skutterudite cobalt triarsenide (space group Im-3) / PBE (remark: without LO-TO splitting) / top zone-centre optical mode: 307 cm^-1
Ti2InC MAX phase / PBE0 (remark: without LO-TO splitting) / top zone-centre optical mode: 656 cm^-1
delafossite copper indium oxide / r2SCAN0 (remark: without LO-TO splitting) / top zone-centre optical mode: 700 cm^-1; vs measured: highest zone-centre phonon = 678 cm⁻¹ (3-layer polytype, powder, Raman)
tetragonal strontium tungstate / LDA (remark: without LO-TO splitting) / top zone-centre optical mode: 927 cm^-1; vs measured: highest zone-centre phonon = 921 cm⁻¹ (room-temperature Raman scattering)
hexagonal Ti3GeC2 (space group P63/mmc) / PBEsol (remark: without LO-TO splitting) / top zone-centre optical mode: 679 cm^-1; vs measured: highest zone-centre phonon = 664 cm⁻¹ (highest Raman-active mode, A1g, Raman spectroscopy)
AlN (space group F-43m) / B3LYP (remark: without LO-TO splitting) / top zone-centre optical mode: 650 cm^-1; vs measured: AlN (F-43m): highest zone-centre phonon = 646 cm⁻¹ (film, infrared spectroscopic ellipsometry)
pyrochlore La2Hf2O7 (space group Fd-3m) / PBE0 (remark: without LO-TO splitting) / top zone-centre optical mode: 762 cm^-1; vs measured: highest zone-centre phonon = 755 cm⁻¹ (pyrochlore, powder, highest Raman-active mode, F2g, Raman spectroscopy)
rock-salt sodium bromide (space group Fm-3m) / r2SCAN-L (remark: without LO-TO splitting) / top zone-centre optical mode: 140 cm^-1; vs measured: NaBr (Fm-3m): highest zone-centre phonon = 135 cm⁻¹ (film, far-infrared transmission)
m-gallium(II) telluride / HSEsol (remark: without LO-TO splitting) / top zone-centre optical mode: 290 cm^-1; vs measured: highest zone-centre phonon = 284 cm⁻¹ (Raman scattering)
delafossite copper gallium oxide (space group R-3m) / vdW-DF3-opt2 (remark: without LO-TO splitting) / top zone-centre optical mode: 693 cm^-1; vs measured: highest zone-centre phonon = 729 cm⁻¹ (rhombohedral delafossite, Raman spectroscopy)
alpha-lithium iridate (space group C2/m) / SCAN (remark: without LO-TO splitting) / top zone-centre optical mode: 635 cm^-1; vs measured: highest zone-centre phonon = 640 cm⁻¹ (powder, micro-Raman)
eskolaite (chromium(III) oxide) / rev-vdW-DF2 (remark: without LO-TO splitting) / top zone-centre optical mode: 632 cm^-1